akimotoite (MgSiO3) (space group R-3), (0001) surface, 4.6 Å film by PBEsol → E_vac − E_CBM 1.19 eV
tetragonal HfGeSi₄N₈ (space group #82) by PW91 → effective mass of electrons 0.51 m0
monoclinic HfZrO₄ (space group #7), S_O (site 4 of 4), sublattice concentration 1/16 by PBE (remark: doubtful: it includes the strain energy of another functional's geometry) → ΔE_sub 4.71 eV
orthorhombic Ga₂SeS (space group #31) by PBEsol → volume per atom 23.6 A^3/atom
Ge2SSe (space group P21/m), sheet, 2 layers by PBE → VBM depth below vacuum 4.64 eV [experimental value: Ge2SSe (alloy, Pnma): ionisation energy = 5.6 eV (XPS)]
monoclinic NbSnS₃Se (space group #8), two-dimensional (2D) nanosheet, 1L nanosheet by r²SCAN+D3(BJ) → electronic density of states near the Fermi level (within about 0.2 eV) 0.172 states/eV per atom
zinc-blende AlAs, (110) facet, film 4.0 angstroms in thickness by r2SCAN → average distance from each atom to its closest neighbor 2.383 Å, slab thickness between the outermost nuclei 2.426 Å, minimum interatomic distance 2.383 Å
orthorhombic CsPbBr₃, (010) facet, film 9.1 angstroms in thickness by PBE+D3(BJ) → VBM depth below vacuum 5.76 eV [experimental value: CsPbBr3 (Pnma): ionisation energy = 5.91 eV (film, UPS)]
stishovite (SiO₂), neutral V_Si, 24-atom supercell by PBEsol (remark: doubtful: the moment doesn't fit the electron count, so bands are partly filled on this k-mesh) → net magnetic moment of the simulation cell (spin only) 3.04 μB, largest atomic spin magnetic moment 0.421 μB
WSSe (space group Cm) by GFN1-xTB (tight binding) → volume per atom 17.9 A^3/atom
alpha-MoSi2 (space group I4/mmm), (110) surface, 4.6 Å film by PBE → average distance from each atom to its closest neighbor 2.523 Å, slab thickness between the outermost nuclei 2.224 Å, minimum interatomic distance 2.523 Å
Al4SbPAs2 (space group Pm) by r2SCAN → volume per atom 23.8 A^3/atom
tetragonal SrPdPtAs₂ (space group #129), (110) facet, film 6.6 angstroms in thickness by PBE → electronic density of states near the Fermi level (within about 0.2 eV) 0.665 states/eV per atom
AuBr, two-dimensional (2D) nanosheet by WC → calculated largest energy gap near the Fermi level 1.898 eV, calculated gap between the highest occupied and lowest unoccupied levels 1.898 eV
TiO₂, (110) thin film, roughly 12 angstroms thick by HSEsol → calculated minimum direct band gap 3.767 eV
B2 CoAl (space group Pm-3m), (110) surface, 10.0 Å film by revPBE → electronic density of states near the Fermi level (within about 0.2 eV) 0.582 states/eV per atom
Na9Cd2Ag16 (space group C2/m), middle pair by PBEsol → closest separation of the Cd atom pair 4.036 Å
rhombohedral Ge₂SiN₄ (space group #160), neutral V_N (site 3 of 4), 28 atoms per supercell, pure elements as reference by vdW-DF (remark: doubtful: it includes the strain energy of another functional's geometry) → formation energy E_f 3.60 eV
orthorhombic Sr₂Ca₂Bi₂O (space group #44), (100) facet, film 9.6 angstroms in thickness by PET-OMat-S (machine-learned potential) → surface energy per unit area 0.56 J/m²
BaSi₂, (112̄0) thin film, approx. thickness 10 Å, Sc instead of the outermost Ba by PBEsol → average distance from each atom to its closest neighbor 2.682 Å, geometric thickness (center to center of the outermost atoms) 8.418 Å, nearest-neighbour separation between a substitutional atom and the host film 3.166 Å
hexagonal Ge₃Si (space group #187), neutral Hᵢ, in the silicon-rich limit, using a cell of 32 atoms by LAK (remark: doubtful: it includes the strain energy of another functional's geometry) → formation energy E_f 1.98 eV
Al4InGaTe2Se4, sheet by MACE-MPA-0 (machine-learned potential) → mixing energy relative to isostructural In₅GaTe₂Se₄ and Al₅GaTe₂Se₄ sheets 3.917 meV/atom
trigonal ZrTaC₂ (space group #164), substitutional vanadium impurity at the zirconium site (site 2 of 2), sublattice concentration 1/9 by PET-OMat-S (machine-learned potential) → ΔE_sub 1.52 eV
tetragonal HfZrN₂ (space group #123) by WC (remark: doubtful: it includes the strain energy of another functional's geometry) → enthalpy of formation -1.91 eV/atom
ZrTi2N3 (space group Immm) by PET-OMat-S (machine-learned potential) → volume per atom 10.5 A^3/atom
monoclinic Hf₂N₂O (space group #8) by r2SCAN → calculated band gap E_g 2.27 eV
rhombohedral Cs₄PbCl₆ (space group #167) by HSE06@PBE → calculated band gap E_g 5.27 eV [experimental value: optical gap = 4.17 eV (polycrystal, optical absorption)]
tetragonal BaSrHf₂O₆ (space group #123) by SevenNet-l3i5+D3(BJ) (machine-learned potential) → volume per atom 14.3 A^3/atom
orthorhombic SnO (space group #31), two-dimensional (2D) nanosheet, 1L nanosheet by SCAN → E_vac − E_CBM 2.83 eV [experimental value: SnO (P4/nmm): electron affinity = 3.8 eV (printed film about 4 nm thick, UPS)]
tetragonal MoCoNiCu (space group #119), (100) facet, film 5.4 angstroms in thickness by AM05 → electronic density of states near the Fermi level (within about 0.2 eV) 1.348 states/eV per atom
monoclinic SnGeSb₄Se₈ (space group #12), two-dimensional (2D) nanosheet, 2-layer slab by rVV10 → VBM depth below vacuum 5.33 eV
Na3Cl2I (space group P-3m1), Se substituting for I, under +2.4% of biaxial strain in the (0001) plane (on the ordered crystal's own axes), 1 in 4 by PBE → largest atomic spin magnetic moment 0.448 μB